{"compound": "A15 Mo₃Pt", "system": "point defect Pb_Pt, sublattice concentration 1/8", "method": "PBEsol", "density of states N(E) averaged over approximately EF ± 0.4 eV [states/eV per atom]": 0.934}
{"compound": "fluorite-type PtSn2", "space_group": "Fm-3m", "system": "Au substituting for Pt, 1 in 8", "method": "SevenNet-l3i5 (machine-learned potential)", "substitution energy E_sub [eV]": 1.0}
{"compound": "SnGeSe4", "space_group": "C2/c", "system": "sheet, 1 layer", "method": "HSE06+D3", "average nearest-neighbor distance [Å]": 2.578, "height difference Δz between the highest and lowest atoms [Å]": 3.087, "cell length a [Å]": 6.389, "cell length b [Å]": 7.409}
{"compound": "ferropseudobrookite (FeTi₂O₅)", "system": "point defect F_O (next to 1 Fe and 3 Ti), sublattice concentration 1/30", "method": "r2SCAN", "total spin moment per cell [μB]": 25, "highest spin magnetic moment among all atomic sites [μB]": 3.542}
{"compound": "BaPd₅Ga₂", "space_group": "Immm", "method": "PBEsol", "remark": "without LO-TO splitting", "highest-frequency Γ mode without LO–TO splitting [cm⁻¹]": 264}
{"compound": "Au5AgSi", "space_group": "P4/mmm", "system": "neutral Ag interstitial, 28-atom cell, from the pure elements", "method": "PBEsol", "remark": "doubtful", "formation enthalpy [eV]": 0.7}
{"compound": "YRu₄P₂", "space_group": "P4₂/mnm", "method": "HSE12s", "computed VBM–CBM gap [eV]": 0.0}
{"compound": "Sc3Ir2Sn", "space_group": "P4/mmm", "system": "neutral Ir vacancy, 24-atom cell, from the pure elements", "method": "optPBE-vdW", "remark": "doubtful: it includes the strain energy of another functional's geometry", "formation enthalpy [eV]": 2.5}
{"compound": "Sc₂Co₃Ga", "space_group": "P6₃/mmc", "system": "(101̄0) facet, 4.3 Å slab", "method": "r²SCAN+rVV10", "remark": "doubtful: it includes the strain energy of another functional's geometry", "surface energy σ [J m-2]": 2.0}
{"compound": "CuCoNiS₄", "space_group": "Imma", "method": "r2SCAN", "density of states N(E) averaged over approximately EF ± 0.4 eV [states/eV per atom]": 0.349}
{"compound": "Zr4AgZn", "space_group": "P4/mmm", "method": "PBEsol", "E_f [eV/atom]": -0.2}
{"compound": "YNiCuZn", "space_group": "R3m", "system": "(112̄0) facet, 6.2 Å slab", "method": "rMS-RPBEl", "WF [eV]": 3.7}
{"compound": "Ta₃NbO₁₀", "space_group": "Cm", "system": "point defect N_O (site 8 of 8), 5% N doping", "method": "PBEsol", "total spin moment per cell [μB]": 1, "highest spin magnetic moment among all atomic sites [μB]": 0.242}
{"compound": "V3Rh2", "space_group": "I4/mmm", "system": "(110) surface, 8.3 Å film", "method": "PBEsol", "surface energy σ [J m-2]": 2.7}
{"compound": "Cd₅Hg₂ZnS₈", "space_group": "P1", "system": "neutral point defect Hg_Cd (site 4 of 5), 32-site supercell", "method": "GW (G0W0 from r²SCAN)", "computed maximum gap around the Fermi energy [eV]": 1.333, "computed gap between the highest occupied and lowest unoccupied levels [eV]": 1.333}
{"compound": "KCaClBr₂", "space_group": "Cmcm", "method": "r2SCAN", "electron band mass [m0]": 0.77}
{"compound": "TiSiSb", "system": "(100) film, about 9 Å thick (on the ordered crystal's own axes), with Zr for the outermost Ti", "method": "PBEsol", "average nearest-neighbor distance [Å]": 2.657, "height difference Δz between the highest and lowest atoms [Å]": 7.424, "distance from a substituted site to the nearest host atom in the film [Å]": 2.682}
{"compound": "Ba₃Pd₂Zn₄", "space_group": "C2/m", "system": "(110) facet, 8.3 Å slab", "method": "HSE06", "WF [eV]": 2.7}
{"compound": "Ca₂Rh", "space_group": "I4/mcm", "method": "PET-OMat-S (machine-learned potential)", "E_f [eV/atom]": -0.3}
{"compound": "Ba₂Cd", "space_group": "I4/mmm", "system": "point defect Al_Cd, sublattice concentration 1/9", "method": "r2SCAN", "density of states N(E) averaged over approximately EF ± 0.4 eV [states/eV per atom]": 0.941}
{"compound": "Hg₃AsS₄Br", "space_group": "P6₃mc", "method": "vdW-DF-C09", "computed maximum gap around the Fermi energy [eV]": 1.611, "computed gap between the highest occupied and lowest unoccupied levels [eV]": 1.611, "lab value": "optical gap = 2.43 eV (taken as an indirect gap, at room temperature, from a Tauc plot of absorption, on a single crystal)"}
{"compound": "SnTe₂", "space_group": "P3̄m1", "system": "(0001) facet, 22.8 Å slab", "method": "PBEsol", "surface energy σ [J m-2]": 0.2}
{"compound": "WPd₁₂", "space_group": "Im3̄", "method": "HSE06", "remark": "doubtful: it includes the strain energy of another functional's geometry", "E_f [eV/atom]": -0.1}
{"compound": "In₂GaPAs₂", "space_group": "P3m1", "system": "point defect Sn_In (site 3 of 4), sublattice concentration 1/12", "method": "HSE06", "computed maximum gap around the Fermi energy [eV]": 0.261, "computed gap between the highest occupied and lowest unoccupied levels [eV]": 0.000}